{"formula": "β-MoGe2", "case": "-1% (001) biaxial strain", "xc": "GGA-PBEsol", "lattice constant a [Å]": 3.266, "lattice constant c [Å]": 8.234, "density [g/cm³]": 9.124, "mean distance to the nearest neighbour [Å]": 2.667, "shortest distance from Mo to its first shell of neighbours [Å]": 2.667, "longest distance from Mo to its first shell of neighbours [Å]": 2.782, "measured": "unstrained MoGe2 (β, I4/mmm): a = 3.313, c = 8.195 Å (X-ray diffraction); unstrained MoGe2 (β, MoSi2 type, I4/mmm): density 8.91 g/cm³ (X-ray)"}
{"formula": "LaY3O6", "sg": "R-3", "case": "R3 order with 12% unlike pairs", "xc": "GGA-PBEsol", "energy relative to the R3 order with 50% unlike pairs [meV/atom]": 7.820}
{"formula": "ordered Si0.5Ge0.5", "sg": "#38", "case": "+1.2% (100) biaxial strain", "xc": "PET-MAD-S 1.6 (machine-learned potential)", "volume [Å³/atom]": 21.8}
{"formula": "YFeO3", "sg": "P63/mmc", "case": "no spin", "xc": "TPSS", "remark": "doubtful: it includes the strain energy of another functional's geometry", "energy relative to the ferromagnetic start [meV per Fe atom]": 1206}
{"formula": "GeSi2", "sg": "P-3m1", "xc": "GGA-PBEsol", "mean electron effective mass [m_e]": 0.27}
{"formula": "ordered Cd0.25Zn0.75O", "sg": "#8", "xc": "r²SCAN+D3(BJ)", "hole mass (harmonic mean over directions) [m_e]": 0.475}
{"formula": "TiCrN2", "sg": "#123", "xc": "GGA-PBE", "longitudinal speed of sound in a polycrystal [km/s]": 9.180, "transverse speed of sound in a polycrystal [km/s]": 5.387, "elastic Debye temperature [K]": 846.6}
{"formula": "half-Heusler NiMnSb", "xc": "r²SCAN", "net magnetic moment [μB/atom]": 1.35, "measured": "saturation moment per atom 1.28 μB (C1b)"}
{"formula": "InTe", "sg": "#160", "xc": "DFT-LDA", "remark": "doubtful: the gap is so narrow that the bands may be crossed or inverted", "calculated band gap [eV]": 0.06, "measured": "InTe (tetragonal TlSe-type, I4/mcm): band gap 0.4 eV (77 K, scanning tunnelling spectroscopy)"}
{"formula": "ordered Hf0.5Zr0.5SSe", "sg": "#156", "case": "+2.4% (0001) biaxial strain", "xc": "PET-MAD-S 1.6+D3(BJ) (machine-learned potential)", "volume [Å³/atom]": 24.7}
{"formula": "WNbO5", "sg": "#107", "case": "in the unit cell of TiWO5", "xc": "DFT-LDA", "density of states within about 0.2 eV of the Fermi level [states/eV per atom]": 0.252}
{"formula": "ZnCd2Se3", "sg": "#119", "xc": "Stillinger-Weber (force field)", "volume [Å³/atom]": 25.9}
{"formula": "chalcopyrite MgSiP2", "case": "uniaxial ε_[001] = +1.6%, ε⊥ = 0", "xc": "GGA-PBEsol", "mean electron effective mass [m_e]": 0.35}
{"formula": "ordered Ba0.5Ca0.5O", "sg": "#187", "xc": "GGA-PBE", "bulk modulus [GPa]": 78}
{"formula": "ordered Mg0.2Zn0.8S", "sg": "#119", "xc": "DFT-LDA", "bulk modulus [GPa]": 80}
{"formula": "corundum-type Ti2O3", "sg": "R-3c", "case": "+2% biaxial strain in the (10-10) plane", "xc": "MACE-MPA-0 (machine-learned potential)", "energy relative to the unstrained cell [meV/atom]": 5.609, "mean in-plane stress, positive in tension [GPa]": 4.481}